First-principles data

ScHO2 (No. 36), N_O (3-fold site), 25% N
functional: r2SCAN+D3(BJ)
remark: doubtful
largest local magnetic moment (spin contribution): 0.587 Bohr magnetons

CeTe3 (Cmcm)
functional: PBE+D3(BJ)
largest local magnetic moment (spin contribution): 0.669 Bohr magnetons

zinc-blende AlSb, neutral V_Al, 32-atom cell
functional: HSE06
largest local magnetic moment (spin contribution): 0.232 Bohr magnetons

CrF2 (P21/c), (010) surface, 4.6 Å film
functional: HSE06
largest local magnetic moment (spin contribution): 3.758 Bohr magnetons

TiSn2S6 (No. 164), vanadium replacing Ti, 1 in 4
functional: PBE+D3(BJ)
largest local magnetic moment (spin contribution): 1.016 Bohr magnetons

CuZnO2, (110)-oriented film, about 8 Å thick ({110} on the underlying tetragonal axes), with Ge for the outermost Cu
functional: PBEsol
largest local magnetic moment (spin contribution): 0.538 Bohr magnetons

HfV2TiO8 (No. 35)
functional: PBEsol+U
largest local magnetic moment (spin contribution): 1.098 Bohr magnetons

ordered Hf0.25Zr0.75O2 (No. 25), Nb_Zr (site 2 of 2), 1 in 12
functional: PBE
remark: doubtful
largest local magnetic moment (spin contribution): 0.444 Bohr magnetons

Ni2TiO4 (No. 227)
functional: mBJ
largest local magnetic moment (spin contribution): 1.755 Bohr magnetons

La2TiBiO6 (No. 146)
functional: LDA+U
largest local magnetic moment (spin contribution): 0.435 Bohr magnetons

L11 NiCu, neutral V_Ni, 32-atom cell
functional: PBEsol
largest local magnetic moment (spin contribution): 0.183 Bohr magnetons

Ba2NiWO6 (No. 225)
functional: r2SCAN
largest local magnetic moment (spin contribution): 1.701 Bohr magnetons
expt.: ordered moment = 2.3 μB (perovskite, for Ni, neutron diffraction)

Cd2Mn3Te5(11-20) surface (No. 160), 4.5 Å film
functional: PBEsol
remark: not the ground state
largest local magnetic moment (spin contribution): 4.273 Bohr magnetons

LiCoF4(010) surface (No. 14), 9.6 Å film
functional: r2SCAN+rVV10
remark: not the ground state
largest local magnetic moment (spin contribution): 3.052 Bohr magnetons

K3RbNi2O4 (No. 38)
functional: HSE06
largest local magnetic moment (spin contribution): 1.416 Bohr magnetons

NiBr2 (No. 166), free-standing 2D crystal, 2 layers
functional: LDA (VWN)
largest local magnetic moment (spin contribution): 1.341 Bohr magnetons

MnTiO3 (No. 161)
functional: rev-vdW-DF2
largest local magnetic moment (spin contribution): 4.133 Bohr magnetons
expt.: ordered moment = 3.9 μB (for Mn, at 2 K, by neutron diffraction)

Ni2SiO4 (Fd-3m)
functional: LDA
largest local magnetic moment (spin contribution): 1.535 Bohr magnetons
expt.: Ni2SiO4 (Pnma): ordered moment = 2.03 μB (for Ni, 2 K, neutron powder diffraction)

CrAsS4, free-standing 2D crystal
functional: HSE06
remark: not the ground state
largest local magnetic moment (spin contribution): 3.006 Bohr magnetons

Cu2Sb-type MnAlGe(001) surface (No. 129), 5.8 Å film
functional: PW91
largest local magnetic moment (spin contribution): 2.146 Bohr magnetons

O3-KCrS2(11-20) surface, 5.4 Å film
functional: PBE
largest local magnetic moment (spin contribution): 3.093 Bohr magnetons

CoIr2(001) surface (No. 15), 6.5 Å film
functional: r2SCAN
remark: doubtful
largest local magnetic moment (spin contribution): 1.936 Bohr magnetons

wurtzite AlN (P63mc), C substituting for N, under -0.5% of biaxial strain in the (0001) plane, 12.5% C
functional: vdW-DF-cx
largest local magnetic moment (spin contribution): 0.556 Bohr magnetons

LuScTa2O8 (No. 3), Mo_Ta (site 1 of 2), 1 in 4
functional: PBE
remark: doubtful
largest local magnetic moment (spin contribution): 0.436 Bohr magnetons